Formula & Space group & System & Theory & Remark & Work function [eV] & observed \\
\hline
Pb$_{3}$S$_{2}$Se & P-3m1 & (11-20)-oriented surface, 6.3 Å slab & DFT-PBEsol & - & 4.25 & - \\
Cu & Fm-3m & (110) surface, 14.2 Å film & DFT-PBEsol & - & 4.45 & work function 4.45 eV (fcc, (110) face) \\
InAlTe$_{3}$ & Cm & ultrathin sheet, 2 ML & DFT (LDA) & - & 5.25 & - \\
IrIn$_{2}$ & Fddd & (010)-oriented surface, 10.0 Å slab & DFT-PBEsol & - & 4.36 & - \\
BiSb$_{3}$SeTe$_{5}$ & - & neutral missing antimony atom (site 2 of 3) in a sheet, calculated in a cell of 20 atoms & DFT-PBEsol & doubtful & 5.15 & - \\
ordered W$_{0.5}$Mo$_{0.5}$Si$_{2}$ & - & (010) thin film, thickness ≈ 8 Å, indexed as {001} in the underlying tetragonal cell, As substituted for the outermost Si & SCAN & doubtful & 4.88 & - \\
NiAgCu$_{4}$ & Cm & (010)-oriented surface, 5.5 Å slab & RPBE & - & 4.21 & - \\
1T-TiTe2 & P-3m1 & sheet, 4 layers & DFT-PBE & - & 4.81 & TiTe2 (1T-CdI2 type, P-3m1): work function 5.5 eV ((001) face, very-low-energy electron diffraction) \\